DFT results

| Formula | Space group | System | Theory | Remark | Theoretical band gap [eV] | expt. |
|---|---|---|---|---|---|---|
| Ta3Ru4Cu | Pmmm, orthorhombic | +1.5% uniaxial strain along [001] | DFT-HSE06 | - | 0.0 | - |
| fluorite-type LaH2 | Fm-3m, cubic | - | vdW-DF-C09 | - | 0.0 | band gap 0 eV (metallic, no gap) |
| NaAu2Cl3 | I4/mmm, tetragonal | on the lattice of NaAg2Cl3 | DFT-HSE06 | doubtful | 0.7 | - |
| La2S2Se | Immm, orthorhombic | - | r2SCAN+D4+SOC | - | 2.5 | - |